formula & symmetry & case & experiment & functional & remark & E_vac − EF [eV] \\
\hline
Ti2GeSi3(001) surface & P2/c & 8.6 Å thick layer & - & GGA-PBE & - & 3.85 \\
delta-Al3Ni2(0001) surface & P-3m1 & 19.6 Å thick layer & - & PW91 & - & 4.06 \\
MgZn3O4 & Amm2 & (010) surface, 4.0 Å film & - & GGA-PBE & - & 5.58 \\
LaFeSi(100) surface & P4/nmm & 4.0 Å thick layer & LaFeSi (P4/nmm): work function 3.2 eV (powder) & r²SCAN & doubtful & 2.94 \\
Cu3Al & P21/m & (010) surface, 5.4 Å film & - & PBE+D3 & - & 4.17 \\
Si2CGe(10-10) surface & P6_3mc & 8.8 Å thick layer & - & PBE+D3(BJ) & - & 5.22 \\
gallium germanium telluride (GaGeTe) & - & neutral Ga vacancy in a sheet, 24 atoms/cell & - & GGA-PBE & doubtful & 4.88 \\
CaLaCu4Ge4(010) surface & C2/m & 4.2 Å thick layer & - & GGA-PBE & - & 4.00 \\
gold (Au) & - & (111) face, 4.7 Å thick layer & work function 5.31 eV (fcc, (111) face) & GGA-PBE & - & 5.34 \\
IrCoSi2 & P21 & (001) surface, 13.7 Å film & - & GGA-PBE & - & 4.62 \\
W4BO & I-4m2 & (100) surface, 6.5 Å film & - & GGA-PBE & - & 4.45 \\
AgPd2AuSn2(10-10) surface & P-3m1 & 4.0 Å thick layer & - & GGA-PBEsol & - & 4.43 \\